## LiVO3 in R-3, (10-14) surface
r2SCAN meta-GGA results
specific surface energy: 0.45 J/m2

## tetragonal In₂SbTe in P4/mmm, #123
the Boltzmann equation for a metal (on r²SCAN's electron-phonon coupling, with PBEsol's spin-orbit correction) results
r2SCAN electron mean free path at 300 K, including any spin-orbit correction: 8.5 nm
intrinsic (phonon-limited) resistivity ρ_e-ph at T = 300 K (r²SCAN plus SOC correction, if any): 22.42 μΩ cm
line resistivity at 8 nm linewidth and 300 K (square cross-section, r2SCAN with any spin-orbit coupling correction): 30.1 μΩ cm
electron Drude lifetime τ_D at T = 300 K from r2SCAN, with spin–orbit correction if any: 6.5 fs
r2SCAN electrical resistivity anisotropy ratio (max/min, including any SOC correction): 1.06
minimum over directions of the phonon-limited resistivity ρ at 300 K (r2SCAN, with SOC correction if any): 21.57 μΩ cm

## chalcopyrite CdSiAs₂ in I4̄2d, #122
HSE06+D3 results
E_f: -0.15 eV atom⁻¹
lab value: formation enthalpy -74.5 kJ/mol

## Al4TiO8 in C2/m
HSE06 hybrid DFT results
calculated E_g (direct): 4.21 eV

## cubic In₂Ge₂O₇
HSE06 hybrid DFT results
calculated E_g (direct): 3.12 eV
lab value: In2Ge2O7 (C2/m): band gap 4.43 eV

## tetragonal CaAu₅Cd in I4̄m2, #119
r2SCAN meta-GGA results
D_calc: 13.54 g/cm3
atomization energy per atom: 3.34 eV atom⁻¹
N(E_F): 0.308 per eV per atom

## hexagonal Fe₆Si₂B (101̄0) surface in P6̄2m, #189
r2SCAN meta-GGA results
specific surface energy: 2.26 J/m2

## cubic RbIr₄Sb₁₂ in Im3̄, #204
r2SCAN meta-GGA results
E_f: -0.41 eV atom⁻¹

## monoclinic Cu₂Ga₂SeS₃ in C2, #5
HSE06 hybrid DFT results
calculated E_g (direct): 1.93 eV
lab value: CuGaS1.5Se0.5 (alloy, I-42d): band gap 2.29 eV (experimental value quoted from Samanta)

## monoclinic BiSc₃Te₃ in P2₁/m, #11
r²SCAN+rVV10 results
D_calc: 5.89 g/cm3
ΔE vs. competing phases: 43 meV/atom
atomization energy per atom: 4.48 eV atom⁻¹
N(E_F): 0.071 per eV per atom

## tetragonal Mg₄CdTe₅ in I4̄, #82
HSE06 hybrid DFT results
calculated E_g (direct): 2.89 eV
D_calc: 4.13 g/cm3
ΔE vs. competing phases: 2 meV/atom

## NaZn3Ga2 in P6/mmm
r²SCAN, with independent particles results
film extinction coefficient at 365 nm: 3.64
thin-film refractive index (n) at λ = 365 nm: 1.43

## monoclinic KSbS₂ in C2/c, #15
HSE06 with spin-orbit coupling results
difference between the direct and fundamental band gaps (HSE06+SOC): 0.00 eV
HSE06 band gap reduction due to spin-orbit coupling: 0.07 eV

## tetragonal BaAu₂Se₂ in I4₁/amd, #141
HSE06 hybrid DFT results
calculated bandgap: 2.36 eV

## Cs2ZnZrSe4 in Fddd, (001) surface
r²SCAN+rVV10 results
specific surface energy: 0.16 J/m2

## Gd6IrO12 in R-3
r2SCAN meta-GGA results
largest site-resolved magnetic moment: 6.83 μ_B
J_s: 0.00 T
energy of the lowest non-ferromagnetic order relative to the ferromagnetic state: -9 meV per magnetic atom